DFT results

PBE0 run on chalcopyrite ZnGeN₂ finished: computed band gap = 3.7 eV [experimental value: ZnGeN2 (Pna21): band gap = 3.2 eV (powder, diffuse reflectance at room temperature)]
r²SCAN+SOC run on tetragonal Nb₂IrPt₅ (space group I4/mmm, #139), -1% [100] uniaxial strain finished: computed band gap = 0.0 eV
TASK run on orthorhombic GaAl₂N₃ (space group Imm2, #44), under 5 GPa finished: computed band gap = 4.6 eV [experimental value: GaAl2N3 (alloy, P63mc): band gap = 4.87 eV (film, optical transmittance and reflectance)]
HSE06 run on wurtzite ZnO (space group P6₃mc, #186), -1% [11̄00] uniaxial strain finished: computed band gap = 2.3 eV [experimental value: unstrained ZnO (wurtzite, P63mc): band gap = 3.35 eV (300 K, direct)]